DFT results

## Hg2PdF4 in #71
DFT-HSE06 results
theoretical band gap: 2.9 eV

## SrSb3 in Fm-3m
DFT-PBEsol results
volume: 29 Å³/atom

## MgGa2 in P63/mmc
DFT-r2SCAN results
volume: 18 Å³/atom
measured: volume 19.01 Å³/atom (diffraction)

## MgMn3S4 in #221
DFT-HSE06 results
theoretical band gap: 3.1 eV